KNaAl2Si2O8 (P-4) / a learned potential, harmonic, on a structure that the potential relaxed and DFT didn't / wavenumber of the lowest-lying q = 0 optical phonon computed with an ML potential (negative for an unstable mode): 19 cm^-1 / ML-potential frequency of the top Gamma-point phonon excluding the LO shift: 1096 cm^-1 / lowest phonon frequency at cell-doubling wavevectors from a machine-learning potential (negative if imaginary): -49 cm^-1 / wavenumber of the largest imaginary mode from a machine-learned force field (written as negative, 0 if absent): -49 cm^-1 / highest phonon wavenumber calculated with a machine-learning force field: 1125 cm^-1
Ca3Cd2 (P4/mbm, #127) / GGA-PBE / net spin moment: 0.00 Bohr magnetons per atom
La6InGa (P4/mmm) / GGA-PBEsol / E_form: -0.30 eV/atom
Zr2RhIrBi2 (I-42d, #122) / r2SCAN+rVV10 / electron DOS mass: 0.31 m_e / effective electron mass mn* in the direction of lowest mass: 0.35 m_e / effective electron mass mn* in the direction of largest mass: 0.37 m_e / vertical energy gap from the conduction band edge to the next band up: 0.24 eV / m*_DOS,h: 1.67 m_e / hole effective mass in the lightest direction: 0.55 m_e
KI3O8 (P-42_1m, #113) / r²SCAN / ε∞ (r2SCAN): 3.25
Cs3BN2 (C2/c, #15) / HSE / calculated bandgap energy: 2.68 eV
K3NbO(HF2)F5 (C2/c, #15) / r²SCAN / atomic volume: 16.0 Å³ per atom; vs measured: volume = 16.28 Å³/atom (diffraction)
UGeV2O10 (C2/c, #15) / r²SCAN (remark: without LO-TO splitting) / ω_max(Γ): 1009 cm^-1
tin diselenide (SnSe2) (R-3m, #166) / HSE06+D3 / calculated direct band gap: 1.08 eV / ρ_calc: 6.07 g/cm3 / decomposition energy ΔEd (compound minus competing phases): 10 meV/atom; vs measured: SnSe2 (CdI2 type, P-3m1): smallest direct gap = 1.62 eV (single crystal, 300 K, forbidden direct transitions, optical absorption edge); SnSe2 (trigonal, P-3m1): density = 6.01 g/cm³
Na2S2O8 (P-1) / HSE / calculated direct band gap: 6.21 eV
ordered SrSn0.25Si0.75 (Pmm2, #25) / linear response in PBEsol / electron-phonon coupling constant λ: 0.23
Ga2Al4Si5P5 (P-4m2, #115) / r²SCAN / ρ_calc: 2.74 g/cm3 / cohesion energy: 4.18 eV/atom / electronic DOS g(EF): 0.057 per eV per atom
K3MoO3F3 (R3, #146) / r²SCAN / ε∞ (r2SCAN): 2.39
CaInSn3Sb3 (Pm-3m) / r2SCAN+rVV10 / atomic volume: 29.3 Å³ per atom
Na2BeI4 (Fddd, #70) / r2SCAN+rVV10 / net spin moment: 0.00 Bohr magnetons per atom
MgIn3 (Pm-3m, #221) / linear response in PBEsol / electron-phonon coupling constant λ: 0.57